DFT results

MS-PBEl gives NbMo5 (P4/mmm) a density of states within about 0.2 eV of the Fermi energy of 0.554 states/eV per atom.

vdW-DF-cx predicts that VFe3Se4 (P-43m, No. 215) has a density of states within about 0.2 eV of the Fermi energy of 1.034 states/eV per atom, a spin polarisation of the electronic states near the Fermi level of -65.52 % and a maximum local spin moment of 2.849 μB.

optB88-vdW predicts that LaCo4Al3 (R-3m, No. 166) has a density of states within about 0.2 eV of the Fermi energy of 0.743 states/eV per atom.

DFT-HSE06 gives LiAu2Sn (Fm-3m, No. 225) a density of states within about 0.2 eV of the Fermi energy of 0.221 states/eV per atom.

DFT-PBEsol predicts that PtNiSi4 (R-3m, No. 166) has a density of states within about 0.2 eV of the Fermi energy of 0.321 states/eV per atom.

r2SCAN+SOC gives CsCd2 (Imma, No. 74) a density of states within about 0.2 eV of the Fermi energy of 0.690 states/eV per atom.

AM05 gives PtHg5 (Cmmm, No. 65) a density of states within about 0.2 eV of the Fermi energy of 0.425 states/eV per atom.

optB88-vdW gives W6PtAg (Pm-3, No. 200) (on the lattice of Nb6PtAg) a density of states within about 0.2 eV of the Fermi energy of 1.022 states/eV per atom.

HISS gives SrPd2P2 (I4/mmm, No. 139) a density of states within about 0.2 eV of the Fermi energy of 0.291 states/eV per atom.

r2SCAN+rVV10 gives ZrIr2Pd (P4/mmm, No. 123) (on the lattice of ZrIr2Ni) a density of states within about 0.2 eV of the Fermi energy of 0.537 states/eV per atom and a Fermi velocity averaged over the Fermi surface of 5.695 10⁵ m/s.

BEEF-vdW predicts that Cu3Ag3Al2 (P-62m, No. 189) (on the lattice of Au3Ag3Al2) has a density of states within about 0.2 eV of the Fermi energy of 0.263 states/eV per atom.

DFT-HSE06 gives Sr2NiCuSb2 (P-6m2, No. 187) (+2.4% biaxial strain in the (0001) plane, other dimensions held) a density of states within about 0.2 eV of the Fermi energy of 0.268 states/eV per atom, a strain energy Es of 14.69 meV/atom and an average in-plane stress (tensile positive) of 3.564 GPa.

DFT-PBEsol predicts that L10 NiFe (P4/mmm) (+2.4% shear strain between [001] and [100]) has a density of states within about 0.2 eV of the Fermi energy of 0.634 states/eV per atom, a Fermi velocity averaged over the Fermi surface of 4.493 10⁵ m/s, a spin polarisation of the electronic states near the Fermi level of -33.37 %, a maximum local spin moment of 2.609 μB, a strain energy Es of 2.891 meV/atom and a shearing stress of 3.445 GPa. In experiments on unstrained NiFe (alloy, Fm-3m), the ordered moment is 2.6 μB (for Fe, neutron diffuse scattering).

DFT-PBEsol gives MgIn3O (Pm-3m, No. 221) a density of states within about 0.2 eV of the Fermi energy of 0.437 states/eV per atom, an elastic stiffness c11 of 42.62 GPa, an elastic stiffness c12 of 55.89 GPa and an elastic stiffness c44 of -6.29 GPa.

DFT-PBEsol predicts that FeNi2Te4 (C2/m, No. 12) (at 7.5 GPa) (remark: doubtful: the average over energy may be far from the value at the Fermi level itself, and can even change the other way) has a density of states within about 0.2 eV of the Fermi energy of 0.763 states/eV per atom.

BEEF-vdW predicts that Pb2Si3 (R-3m) has a density of states within about 0.2 eV of the Fermi energy of 0.103 states/eV per atom.